| Crystal | Symmetry | Case | Theory | Remark | Result | observed |
|---|---|---|---|---|---|---|
| ordered Ge₀.₇₅Sn₀.₂₅ | C2/m | (110) surface, 11.9 Å film, hydrogen-capped | WC | doubtful: it includes the strain energy of another functional's geometry | surface formation energy with respect to the bulk and H₂ molecules 0.285 J m-2 | - |
| Cd₆S₅Se | P3m1 | - | DFT-PBEsol | - | elastic modulus C13 44.02 GPa; elastic modulus C33 92.78 GPa; elastic modulus C44 14.41 GPa; Poisson's ratio νH in the Hill approximation 0.372 | - |
| TiSi | Cmmm | Ta substituting for Ti, 1 in 16 | DFT-PBE | doubtful: it includes the strain energy of another functional's geometry | substitutional energy 0.6 eV | - |
| KSbS₂ | C2/c | - | MACE-MPA-0 (machine-learned potential) | - | volume per atom 31 Å3/atom | - |
| Sr4Bi3 | I-43d | neutral Sr vacancy, 28-atom cell | DFT-PBE | doubtful: the average over energy may be far from the value at the Fermi level itself, and can even change the other way | N(E) within ~0.4 eV of EF 0.702 states/eV per atom | - |
| Y2BiSb3O8Br2 | I4mm | - | MACE-MPA-0+D3(BJ) (machine-learned potential) | - | B0 90 GPa | - |
| wurtzite copper monochloride | - | (112̄0) surface, 3.8 Å film | DFT-PBE | - | calculated minimum direct band gap 1.595 eV | bulk CuCl (sphalerite, F-43m): band gap = 3.4 eV (4.2 K, direct) |
| MnNi2Al | Fm-3m | (110) surface, 8.1 Å film | PET-OMat-S (machine-learned potential) | - | specific surface energy 1.8 J m-2 | - |
| Bi₂Sb₂STe₂Se₃ | Cm | - | rVV10 | doubtful: it includes the strain energy of another functional's geometry | energy relative to the composition-weighted average of Bi₂Sb₂STe₅ and Bi₂Sb₂SSe₅ in their C2/m forms -9.795 meV atom⁻¹ | - |
| Ga3SeS2 | C2/m | sheet, 1 layer | DFT (LDA) | - | electron affinity χ 4.2 eV | - |
| Fe₃Sn | Fm3̄m | - | SevenNet-0 (machine-learned potential) | without LO-TO splitting | highest optical phonon frequency at Γ 182 cm^-1 | - |
| Ti₄C₃N | R3̄m | (112̄0) surface, 7.6 Å film | DFT-PBEsol | doubtful: it includes the strain energy of another functional's geometry | specific surface energy 3.7 J m-2 | - |
| InB₂Al₃P₆ | Cm | - | rSCAN | doubtful: it includes the strain energy of another functional's geometry | enthalpy of formation -0.4 eV atom⁻¹ | - |
| GeSn₂N₄ | P2₁/m | (010) surface, 8.3 Å film | RPBE | doubtful: it includes the strain energy of another functional's geometry | specific surface energy 1.3 J m-2 | - |
| ordered In₀.₅Ga₀.₅Se | R3m | two-dimensional crystal, 4 layers | DFT (LDA) | doubtful | electron affinity χ 4.8 eV | - |
| TaRu | R3̄m | - | DFT-PBEsol | - | N(E) within ~0.4 eV of EF 1.105 states/eV per atom | - |
| RhCo | Pmmn | (100) surface, 7.8 Å film | DFT-r2SCAN | doubtful | vacuum work function 4.5 eV | - |
| MgCuO3 | R-3 | neutral O vacancy, 40-atom cell | LDA+U | doubtful: the moment doesn't fit the electron count, so bands are partly filled on this k-mesh | net spin magnetisation per cell 5.404 Bohr magnetons; highest spin magnetic moment among all atomic sites 0.704 Bohr magnetons | - |
| epsilon-tantalum(III) nitride | P6̄2m | (101̄0) surface, 16.5 Å film | DFT-PBEsol | - | specific surface energy 3.0 J m-2 | - |
| HfTiNO | R3m | - | MACE-MPA-0 (machine-learned potential) | - | B0 204 GPa | - |
| ordered Hf₀.₅Zr₀.₅Cl₄ | P2 | - | r2SCAN+D3(BJ) | doubtful | volume per atom 27 Å3/atom | - |
| ordered MgS₀.₅Te₀.₅ | P3m1 | (112̄0) surface, 8.6 Å film | DFT-r2SCAN | doubtful: it includes the strain energy of another functional's geometry | specific surface energy 0.4 J m-2 | - |
| ZrTiNbN₃ | Imm2 | neutral zirconium on the niobium site (Zr_Nb), 30-atom cell | BLYP | - | N(E) within ~0.4 eV of EF 0.395 states/eV per atom | - |
| orthorhombic germanium(II) sulfide | Pnma | two-dimensional crystal, 1 layer | vdW-DF | - | electron affinity χ 3.2 eV | GeS (Pnma): electron affinity = 4.11 eV (photoemission ionisation energy minus band gap) |